DFT results

GeOTh(130) surface (Cmcm) | DFT-r2SCAN (remark: on (130), with the saddle 0.09 eV below the gas) | ΔE‡_diss from NH3(g) (r²SCAN) 0.00 eV
AgTaF6 (silver hexafluorotantalate) (Ia-3) | r2SCAN+rVV10 | mass density 5.94 g/cm3 | energy relative to competing phases -36 meV atom⁻¹ | cohesion energy 5.05 eV atom⁻¹
samarium ruthenium silicide SmRu2Si2 (P4/nmm), (112) surface plane | DFT-r2SCAN | surface energy σ 1.66 J/m^2
ZnTiN2 (zinc titanium nitride) (P2_1) | r2SCAN+rVV10 | shear modulus 59 GPa | E 159 GPa
Sr5Rh16O32 (P2/m) | DFT-r2SCAN (remark: the magnetic order is undecided) | max. atomic moment 0.18 μB | μ_0M_s 0.07 T | modulus of the electron spin polarization P(E_F) 56 % | energy of the lowest non-ferromagnetic order relative to the ferromagnetic state 0.0 meV per magnetic atom
Zr4O6(OH)4·H2O (C2/c) | DD-r2SCANH with spin-orbit coupling | calculated band gap 6.81 eV
OsGa2 intermetallic (Fddd), (111) surface plane | r2SCAN+rVV10 | electron work function 4.61 eV
Ti16N21 (C2/m) | DFT-r2SCAN | shear modulus 140 GPa | E 348 GPa
Pd2AuGa intermetallic (P4/mbm) | DFT-r2SCAN | mass density 12.89 g/cm3 | energy relative to competing phases 30 meV atom⁻¹ | cohesion energy 4.07 eV atom⁻¹ | electronic density of states at the Fermi level N(E_F) 0.15 per eV per atom
aluminum carbide Al3C (R-3m) | RPA on RPBE's orbitals, for r2SCAN+rVV10's lowest face | RPA surface energy 1.23 J/m^2
yttrium aluminum nitride Y4AlN3 (P6_3/mmc) | r2SCAN+rVV10 | net magnetic moment μ 0.00 μB/atom
Pr3SbSe3 (R3c) | r2SCAN+rVV10 | atomic volume 27.1 Å^3/atom
NaB3O5 (sodium triborate) (Pna2_1) | DFT-HSE06 | calculated lowest direct bandgap 8.10 eV
SrTa2O6 (P42/mnm) | DFT-r2SCAN | atomic volume 13.3 Å^3/atom [lab value: SrTa2O6 (Pnma): volume = 13.12 Å³/atom (diffraction)]
LiSr2(SO4)2(OH) (P31) | a learned potential, on slabs that it relaxed and DFT didn't | Wulff-averaged surface energy from slabs optimized by a machine learning interatomic potential without DFT relaxation 0.49 J/m^2 | fractional contribution of the dominant facet family to the Wulff surface area, using MLFF-relaxed rather than DFT-relaxed slabs 42 % | Wulff shape flatness (MLIP-relaxed slabs, no DFT relaxation) 1 | elongation of the Wulff construction from slabs optimized with a machine learning interatomic potential but not with DFT 2.53 | sphericity Ψ of the Wulff construction from slabs optimized with a machine-learned interatomic potential and not with DFT 0.85
rhodium bismuth antimonide RhBiSb (P2_1/c), (100) surface plane | RPBE | adsorption energy of atomic hydrogen at the GGA-RPBE level -0.03 eV
lithium beryllium zinc antimonide Li4Be3ZnSb4 (I-42m) | DFT-r2SCAN | formation energy -0.36 eV atom⁻¹
1T-GeS2 (P-3m1) | r2SCAN+D4 | sliding barrier ΔE_slide 1.72 meV Å⁻² | interlayer slip barrier (harder-to-shear interface if there are two) 1.72 meV Å⁻²
K6Ir2O9 (P21/c) | DFT-r2SCAN | max. atomic moment 0.68 μB | μ_0M_s 0.00 T | energy of the lowest non-ferromagnetic order relative to the ferromagnetic state -4 meV per magnetic atom
Y16MnGa15O48 (Pm) | r2SCANh | atomic volume 12.2 Å^3/atom
TaW2Pd intermetallic (P4_2/mmc), (211) surface plane | DFT-r2SCAN | surface energy σ 2.72 J/m^2
Cs2Ni5Mn2Al2O14 (P-1) | r2SCAN+U+rVV10 | mass density 4.86 g/cm3 | energy relative to competing phases 79 meV atom⁻¹
ScNi2Al (Fm-3m), (110) surface, no spin | DFT-r2SCAN | surface energy σ 1.62 J/m^2
Cu3PSSe3 (Cm) | DFT-r2SCAN | mass density 5.20 g/cm3 | energy relative to competing phases 11 meV atom⁻¹ | cohesion energy 3.44 eV atom⁻¹
SSb (P2_1/c) | r2SCAN+rVV10 | shear modulus 6 GPa | E 15 GPa
titanium cadmium nitride Ti2CdN (P-3m1) | DFT-PBEsol | atomic volume 14.0 Å^3/atom
PbCl2-type zirconium diantimonide | DFT-r2SCAN | formation energy -0.63 eV atom⁻¹
titanium vanadium indium carbide TiVInC (P6_3mc), neutral C monovacancy (v_C) | DFT-PBEsol | total magnetic moment difference (cell with one vacancy minus perfect cell) 0.00 μB
ZnSnP2 (zinc tin phosphide) (P-3m1) | DFT-PBEsol | net magnetic moment μ 0.00 μB/atom
cesium chromium selenide CsCrSe (P4/nmm) | r2SCAN+rVV10 | max. atomic moment 3.82 μB | μ_0M_s 0.00 T | energy of the lowest non-ferromagnetic order relative to the ferromagnetic state -354.8 meV per magnetic atom
FN3O2S4 (P2_1/c) | DFT-HSE06 | calculated lowest direct bandgap 2.97 eV
TlCd3TiTa3O14 (R-3m) | r2SCAN+rVV10 | shear modulus 87 GPa | E 225 GPa